DFT results

Within HSE03, ilmenite nickel(II) titanate(0001) surface (18.1 Å slab) (remark: not the ground state) is found to have a net spin moment of 0.40 μB/atom.
Au4V(110) surface [I4/m, tetragonal] (4.5 Å slab) was studied in PBEsol, where its vacuum work function equals 5.02 eV.
ordered GaAl0.5In0.5O3 [R3, rhombohedral] was studied in PW91, where its calculated band gap E_g equals 2.43 eV.
CrNbSe4 [P2/m, monoclinic] was studied in rev-vdW-DF2, where its mean interlayer spacing ⟨d⟩ equals 6.148 Å.
P on the C site (3-fold site) in ordered Na0.25Li0.75C [Pmm2, orthorhombic] (1 out of 16) was studied in PBEsol+D3, where its total spin moment m_s of the cell equals 1 μ_B and its largest local spin magnetic moment μ_spin equals 0.152 μ_B.
The (010) surface of BiVN2F2 [Cmmm] (11.3 Å film) was studied in LDA, where its DOS within ~0.2 eV of E_F equals 0.603 states/eV per atom, its spin polarisation near the Fermi level equals 56.25 % and its largest local spin magnetic moment μ_spin equals 0.952 μ_B.
Within LDA, the (001) surface of Co2NiCu2 [Immm] (18.6 Å film) is found to have a vacuum work function of 4.13 eV.
Within PBEsol, C on the N site in wurtzite aluminum nitride [P6_3mc, hexagonal] (C doping level: 12.5%) is found to have a total spin moment m_s of the cell of 1 μ_B and a largest local spin magnetic moment μ_spin of 0.304 μ_B.
Within PBEsol, monoclinic sodium nickel oxide is found to have a net spin moment of 0.25 μB/atom.
Within r²SCAN, ilmenite cadmium metastannate [R-3, rhombohedral] is found to have a calculated band gap E_g of 1.80 eV. In the lab, it shows a band gap of 3.07 eV (ilmenite).
Within PBEsol, ordered Mg0.6Zn0.4O(110) surface [I4/mmm, tetragonal] (4.2 Å slab) is found to have an electron affinity of 2.89 eV.
Within PBEsol, D019 Fe3Ga is found to have a DOS within ~0.4 eV of E_F of 0.771 states/eV per atom, a spin polarisation near the Fermi level of -9.09 % and a largest local spin magnetic moment μ_spin of 2.140 μ_B. Measurements on Fe3Ga (Fm-3m) find an ordered moment of 2.5 μB (for Fe).
Cs3Mg3Br7Cl2 [C2/m] was studied in SevenNet-0 (machine-learned potential), where its v_t (polycrystal) equals 1.395 km s⁻¹ and its elastic-constant Debye temperature T_D equals 144.6 K.
A neutral H interstitial in C3HfNbTa [P3m1, trigonal] (pure-element reservoirs, 24-atom supercell) was studied in LAK (remark: doubtful: it includes the strain energy of another functional's geometry), where its defect formation energy equals 1.71 eV.
In3GaN4 [Pm] was studied in PBE, where its average distance from Ga to its 4 nearest neighbors equals 2.017 Å.
Te on the Cl site (site 2 of 2) in ordered LiCl0.75Br0.25 [Cmmm, orthorhombic] (1 out of 12) was studied in PBE, where its total spin moment m_s of the cell equals 1 μ_B and its largest local spin magnetic moment μ_spin equals 0.320 μ_B.
TaNb2N3 [Amm2] was studied in PBE, where its ΔH_f equals -1.14 eV/atom.
Within LDA, polar orthorhombic zirconium dioxide(100) surface (5.3 Å slab) is found to have an ionization potential (IP) of 7.63 eV.
Within PBEsol, Nb on the W site (site 1 of 2) in ordered W0.75Mo0.25Si2 [P2/m, monoclinic] (1 out of 6) is found to have an energy of substitution of -0.34 eV.
Ca on the La site in LAO [Imma, orthorhombic] (Ca doping level: 12.5%) was studied in r²SCAN, where its lattice parameter a equals 5.340 Å, its cell parameter along the b axis equals 7.562 Å, its c-axis lattice parameter equals 5.354 Å, its average distance from the dopant site to its 12 nearest neighbors equals 2.689 Å and its ΔV/V (per-atom volumes) equals -0.633 %.
A sheet of Tl2O [R-3m] (2 layers) was studied in r2SCAN+D3(BJ), where its cleaving energy equals 0.35 J m-2.
Within PBEsol, cupric oxide(101) surface [P4_2/mmc, tetragonal] (7.6 Å slab) is found to have a vacuum work function of 5.44 eV. Experimentally, CuO (C2/c) has a work function of 5.34 eV (photoemission).
Within PET-OMat-S (machine-learned potential), C3Nb2Ta [P-3m1, trigonal] is found to have a bulk modulus of 294 GPa.
Within PBE+D3, As2Ga3P(100) surface [Imm2, orthorhombic] (8.0 Å slab) is found to have an electron affinity of 3.95 eV.